DFT results

Within HSE06, MnAu4 (I4/m) (remark: without LO-TO splitting) is found to have a highest-frequency Γ mode without LO–TO splitting of 162 cm-1.
Br₆LaRbSn (#149) was studied in MACE-MPA-0 (machine-learned potential), where its Hill-averaged shear modulus GH equals 3.86 GPa, its Hill-averaged Young's modulus equals 10.05 GPa, its elastic stiffness constant C11 equals 19.12 GPa, its elastic stiffness constant C12 equals 9.43 GPa, its elastic stiffness constant C13 equals 6.02 GPa and its elastic stiffness constant C33 equals 7.05 GPa.
Within r2SCAN, Ca2AlGaTa2O10 (C2) is found to have a lattice parameter a of 6.740 Å, a lattice parameter b of 8.999 Å, a c-axis lattice parameter of 7.395 Å, a density of 5.677 g/cm^3, an average distance from each atom to its closest neighbor of 1.901 Å and an angle β between the conventional lattice vectors a and c of 114.3 °.
half-Heusler RuTeZr (uniaxial [111] strain of +0.8%) was studied in DSH, where its calculated lowest direct bandgap equals 1.476 eV.
Within vdW-DF-cx, InNi₃Sn₂ (#191) is found to have an average volume per atom of 17 Å³/atom.
Be₃Cd₂STe₄ (#160) was studied in PBEsol (remark: without LO-TO splitting), where its highest-frequency Γ mode without LO–TO splitting equals 497 cm-1.
Within HSE06, BaLaCoSe4 (I4mm) is found to have a calculated energy gap of 0.0 eV.
AgHg2GaSe4 (I-42m) was studied in LDA, where its average volume per atom equals 26 Å³/atom.
CoNiPt₂ (#123) was studied in r2SCAN, where its DOS within ~0.2 eV of EF equals 0.749 states/eV per atom, its average band velocity magnitude at EF equals 4.002 10⁵ m/s, its near-EF spin polarization equals -58.48 % and its largest local magnetic moment (spin contribution) equals 2.213 Bohr magnetons.
Within mBEEF, GaInLu₂N₄ (#38) is found to have an average volume per atom of 15 Å³/atom.
O₃SiZn (#221) was studied in MACE-MPA-0 (machine-learned potential), where its Hill-averaged shear modulus GH equals 116.5 GPa, its Hill-averaged Young's modulus equals 296.6 GPa, its elastic stiffness constant C11 equals 301.1 GPa, its elastic stiffness constant C12 equals 176.7 GPa, its elastic stiffness constant C44 equals 177.1 GPa and its isotropic Poisson ratio (VRH) equals 0.273.
Al₂Ba₂O₆Sr (#12) was studied in TASK, where its calculated energy gap equals 4.6 eV.
Within r2SCAN, Pd2Pt2Ge (Pm) is found to have an average volume per atom of 16 Å³/atom.
Within PET-MAD-S 1.6 (machine-learned potential), HfZrSi4C6 (Cm) is found to have a lowest Γ-point phonon frequency excluding acoustic modes (imaginary reported as negative) of 115.6 cm-1.
Within LAK, AlB2N3 (I-4m2) is found to have a calculated energy gap of 4.3 eV.
Within Hartree-Fock, Br₆Ca₂Sr (#189) is found to have a calculated lowest direct bandgap of 11.27 eV.
L10 NiFe (P4/mmm) (+1.5% biaxial strain in the (110) plane) was studied in EAM (force field), where its average volume per atom equals 10 Å³/atom. Measurements on unstrained NiFe (P4/mmm) find a volume of 11.49 Å³/atom (diffraction).
Within PBEsol, CdP₂Rb₄ (#166) is found to have an elastic stiffness constant C13 of 7.57 GPa, an elastic stiffness constant C33 of 36.84 GPa, an elastic stiffness constant C44 of 5.04 GPa, an isotropic Poisson ratio (VRH) of 0.297, an aggregate compressional wave velocity VP of 2.855 km s⁻¹ and a transverse acoustic velocity vT in polycrystalline form of 1.534 km s⁻¹.
Cd₂MgO₆W (#146) ([0001], [112̄0] shear strain component = +3%) was studied in PBEsol, where its calculated lowest direct bandgap equals 2.523 eV.
Within r2SCAN, In3Ga5Sb8 (I-4m2) is found to have a κl,avg (300 K) of 14.03 W/mK, a phonon thermal conductivity perpendicular to the c-axis at 300 K of 14.25 W/mK, a κL along the c axis at 300 K of 13.60 W/mK and a lattice thermal conductivity (κxx + κyy + κzz)/3 at 300 K with one isotope per element of 14.16 W/mK.
SiP (C2/m) (-1.5% uniaxial strain along [010]) was studied in rVV10, where its strain energy per atom equals 2.198 meV atom⁻¹ and its longitudinal stress in uniaxial tension (+) or compression (−) equals -2.276 GPa.
PdRh₂Ru (#123) was studied in r2SCAN, where its E_f equals 0.0 eV/atom.
Within PBEsol, B₂W (#59) is found to have a DOS within ~0.2 eV of EF of 0.156 states/eV per atom, a Drude plasma energy ħω_p averaged over directions of 4.383 eV and a direction-averaged ρλ of 18.75 10⁻¹⁶ Ω m².
Within PBEsol, MgCdZnS3 (Imm2) (remark: without LO-TO splitting) is found to have a highest-frequency Γ mode without LO–TO splitting of 367 cm-1.